- MgCdSn$_2$O$_6$ in R3, shear strain of +3.6% between the [11$\bar{2}$0] and [0001] directions: HSE06@PBE calculated band gap 3.11 eV
- FeCo$_7$ in P4/mmm, uniaxially strained by -1.5% along [100]: LDA calculated band gap 0.00 eV
- SnGe3Se3Te in Pm, -0.75% uniaxial strain along [010]: HSE06@PBE calculated band gap 0.90 eV
- Ge$_2$SbAsTe$_5$ in P3m1, +0.75% (0001) biaxial strain: LDA calculated band gap 0.17 eV
- AgInSeS in I2$_1$2$_1$2$_1$, +2% biaxial strain in (010), no Poisson relaxation: GGA-PBE (remark: doubtful: the gap is so narrow that the bands may be crossed or inverted) calculated band gap 0.10 eV
- YScSi$_2$O$_7$ in C2, +3% (010) biaxial strain: GW (G0W0 from PBEsol) calculated band gap 6.99 eV
- ordered In$_{0.6}$Al$_{0.4}$As in Cm: LDA calculated band gap 0.27 eV
- AlB2As3 in P-3m1, at 1.5 GPa: HSE06 calculated band gap 0.00 eV
- BaSrIrO4 in I4mm, -1.5% uniaxial strain along [100]: GGA-PBE calculated band gap 0.00 eV
- TaWMo$_2$Se$_8$ in P3m1, +1% (0001) biaxial strain: GFN1-xTB (tight binding) calculated band gap 0.00 eV
- ordered Ge$_{0.25}$Si$_{0.75}$O$_2$ in C2/m: HSE06@PBE calculated band gap 6.06 eV
- Li$_2$VNbO$_6$ in R$\bar{3}$, in the unit cell of Li$_2$TaNbO$_6$: PBE+U calculated band gap 1.30 eV
- spinel Ge$_3$N$_4$, -1.5% (001) biaxial strain: r2SCAN0 calculated band gap 4.36 eV
- Nb$_4$VSe$_8$ in P6$_3$/mmc, under an applied pressure of 4 GPa: r²SCAN calculated band gap 0.00 eV
- δ-TiN, uniaxially strained by -1% along [110]: LDA calculated band gap 0.00 eV [experimental value: unstrained TiN (rock-salt (B1), Fm-3m): band gap 0 eV (a metal, no gap)]
- ordered Sn$_{0.5}$Ge$_{0.5}$Te in R3m: vdW-DF-cx (remark: doubtful) calculated band gap 0.49 eV
- VMoN2 in R-3m, on the lattice of TaMoN2: r²SCAN (remark: doubtful) calculated band gap 0.00 eV
- zinc-blende SiGe in F-43m: WC calculated band gap 0.44 eV [experimental value: Si0.5Ge0.5 (alloy, amorphous): optical gap 1.43 eV (film, hydrogenated a-Si,Ge:H, about 50 at.% Ge, magnetron sputtered, Tauc plot)]
- SrCeO3 in P3m1, -3% biaxial strain in the (0001) plane, other dimensions held: PBEsol0 calculated band gap 4.47 eV
- ordered W$_{0.5}$Mo$_{0.5}$S$_2$ in P$\bar{6}$m2: PBEsol0 calculated band gap 2.06 eV [experimental value: W0.5Mo0.5S2 (alloy, P63/mmc): band gap 1.4 eV (photoluminescence at ambient conditions)]
- Mg$_2$AsI in R3m, +1.5% (0001) biaxial strain: HSE06@PBE calculated band gap 1.48 eV
- Tl2ClI in Amm2, -1.5% uniaxial strain along [100]: GGA-PBEsol calculated band gap 1.46 eV
- Mg2Zn5O7 in R3m: mBJ calculated band gap 2.75 eV
- ZrSeS in P$\bar{3}$m1: LDA calculated band gap 0.00 eV [experimental value: ZrSeS (alloy, P-3m1): band gap 1.32 eV (optical absorption)]
- GdCo2Si2 in I4/mmm, -1.2% uniaxial strain along [001]: GGA-PBE calculated band gap 0.00 eV
- YSc$_2$AlN$_4$ in I$\bar{4}$m2: LDA calculated band gap 0.36 eV
- ordered Sn$_{0.5}$Ge$_{0.5}$Se in R$\bar{3}$m, -1.5% (11$\bar{2}$0) biaxial strain: WC calculated band gap 0.00 eV
- NaCl-type ScBi, uniaxially strained by -0.5% along [111]: GGA-PBEsol calculated band gap 0.00 eV
- NiIn2O4 in I4/mmm: HSE06 calculated band gap 0.00 eV
- MnFeNi$_2$ in I$\bar{4}$m2, uniaxial strain ∥ [100]: +1.5%, transverse dimensions constant: GGA-PBEsol (remark: not the ground state) calculated band gap 0.00 eV
- TiCr$_2$Ga$_6$ in C222, in the unit cell of TiCr$_2$Si$_6$: WC calculated band gap 0.00 eV
- TiGeO4 in F-43m, on the lattice of SiGeO4: GGA-PBE (remark: doubtful) calculated band gap 5.38 eV